Benchmark for EuAl2Ge2 (P-3m1)

Volume: calculated: PET-OMat-S (machine-learned potential) 22.39 Å³/atom; DFT-PBEsol 21.33 Å³/atom; DFT-r2SCAN 22.14 Å³/atom; r2SCAN+rVV10 21.87 Å³/atom | expt.: 22.51 Å³/atom (293 K, diffraction)
Lattice constant c: calculated: DFT-PBEsol 6.969 Å | expt.: 7.32 Å (X-ray diffraction); 7.27 Å (trigonal CaAl2Si2-type, single crystal, 4 K, single-crystal neutron diffraction)
Lattice constant a: calculated: DFT-PBEsol 4.208 Å | expt.: 4.214 Å (X-ray diffraction); 4.19 Å (trigonal CaAl2Si2-type, single crystal, 4 K, single-crystal neutron diffraction)